Formula  Space group  System  Functional  Result  expt.
MnP-type NiSi  Pnma  +2% uniaxial strain along [100]  SevenNet-l3i5 (machine-learned potential)  atomic volume 12.2 Å3/atom  unstrained NiSi (Pnma): volume 12.09 Å³/atom (diffraction)
PtCd  P4/nmm, #129  -  HSE06 hybrid DFT  density of electronic states g(E) within roughly 0.2 eV on either side of the Fermi level 0.353 states/eV per atom  -